When hexagonal LiCuS (lithium copper sulfide) [#194] (+1% biaxial strain in the (0001) plane) is calculated with PBE, the volume per atom is 15.3 Å³/atom. When Zn2SSe [P3m1] (at 0.5 GPa) is calculated with Stillinger-Weber (force field), the volume per atom is 21.3 Å³/atom. When InAlSb2 [P-4m2] (+1% uniaxial strain along [100]) is calculated with GW (G0W0@LDA), the theoretical min. direct gap is 0.907 eV. When trigonal GeBi3InTe7 [#156] (at 2 GPa) is calculated with rVV10, the volume strain εV is -4.809 %. When orthorhombic Pt3PdSi2 (platinum palladium silicide) [#38] (+1% biaxial strain in the (010) plane) is calculated with MACE-MPA-0 (machine-learned potential), the E_strained − E_unstrained is 1.446 meV/atom and the average in-plane stress (tensile positive) is 1.572 GPa. We ran LDA on tetragonal intermetallic Fe5PtNi4 [#123] and found that its magnetic moment is 1.56 Bohr magnetons per atom. We ran MACE-MPA-0 (machine-learned potential) on Li2La2Si3O10 [I4/mmm] (remark: without LO-TO splitting) and found that its highest Γ-point phonon frequency is 1047 cm⁻¹. When Li3SrAlTe4 [P-43m] is calculated with PBE, the bulk elastic modulus is 30 GPa. When rhombohedral intermetallic IrCo [#166] (-1.5% biaxial strain in the (0001) plane) is calculated with PBE (remark: not the ground state), the a-axis lattice constant is 2.624 Å, the c-axis lattice parameter is 12.71 Å, the crystal density is 16.51 g cm⁻³, the mean nearest-neighbor separation is 2.604 Å, the shortest Co–neighbor distance in the first coordination shell is 2.604 Å and the maximum distance from Co to its first-shell neighbors is 2.624 Å. We ran PBE on monoclinic TiMoH (titanium molybdenum hydride) [#8] (-2.4% biaxial strain in the (100) plane) and found that its volume per atom is 11.2 Å³/atom. When AsSi2TaO8 [I-4m2] is calculated with MACE-MPA-0 (machine-learned potential), the ΔHf is -2.43 eV per atom. When fluorite-type cobalt disilicide is calculated with LDA, the DOS within ~0.2 eV of EF is 0.330 states/eV per atom, the ⟨vF⟩ is 7.756 10⁵ m/s, the shear modulus (VRH average) is 76.75 GPa, the modulus of elasticity (Hill average) is 204.4 GPa, the elastic stiffness c11 is 274.5 GPa and the elastic stiffness c12 is 166.6 GPa. When CoSi2 (Fm-3m) is measured, the Young's modulus is 160 GPa, the C11 is 225 GPa (single crystal, 298 K, ultrasonic) and the C12 is 138 GPa (single crystal, 298 K, ultrasonic). When tetragonal Pb3VO5 (lead vanadium oxide) [#140] is calculated with PBEsol, the ΔHf is -1.52 eV per atom. We ran GLLB-SC on baddeleyite-type titanium dioxide [#14] and found that its direction-averaged hole mass mh (harmonic mean) is 1.332 m_0. Experiment gives TiO2 (anatase, I41/amd) a hole mass of 0.8 m_e (298 K). We ran r2SCAN+rVV10 on hexagonal W3MoS8 (tungsten molybdenum sulfide) [#187] (+3% biaxial strain in the (0001) plane) and found that its theoretical energy band gap is 0.42 eV. When Mo0.25W0.75S2 (alloy, P63/mmc) is measured, the optical gap is 1.9 eV (1 layer, reflectance contrast at room temperature). When rhombohedral antimony [#166] is calculated with SCAN (remark: doubtful), the DOS within ~0.2 eV of EF is 0.103 states/eV per atom.